Task: estimate the PET-MAD-S 1.6 (machine-learned potential) result for AuCoAs2 [P-3m1] (+1.5% biaxial strain in the (10-10) plane).
Answer: cell volume per atom 16.9 Å^3/atom

Task: estimate the rev-vdW-DF2 result for CdIn [P-6m2, hexagonal].
Answer: cell volume per atom 24.9 Å^3/atom

Q: What does rVV10 give for bct Sn [I4/mmm, tetragonal]?
A: The cell volume per atom is 29.0 Å^3/atom.
Measurements on it find a volume of 29.51 Å³/atom (diffraction).

Task: estimate the DFT (PBEsol) result for rocksalt PbTe (+1% isotropic strain within the (001) plane).
Answer: cell volume per atom 34.1 Å^3/atom
In the lab, unstrained PbTe (Fm-3m) shows a volume of 33.60 Å³/atom (diffraction).

Task: estimate the r2SCAN meta-GGA result for CsLiZnF<sub>4</sub> [P4/mmm, tetragonal].
Answer: cell volume per atom 16.1 Å^3/atom

Task: estimate the DFT (PBE) result for TaW<sub>4</sub>Nb<sub>3</sub> [Cmmm, orthorhombic].
Answer: cell volume per atom 17.1 Å^3/atom

Q: What does PBE+D3(BJ) give for ZrPb<sub>3</sub>S<sub>4</sub>Se<sub>4</sub> [P3m1, trigonal]?
A: The cell volume per atom is 24.3 Å^3/atom.

Q: What does DFT (PBEsol) give for NaSr<sub>2</sub>SiI [P4mm, tetragonal] (-2% strain applied along the [001] axis)?
A: The cell volume per atom is 41.2 Å^3/atom.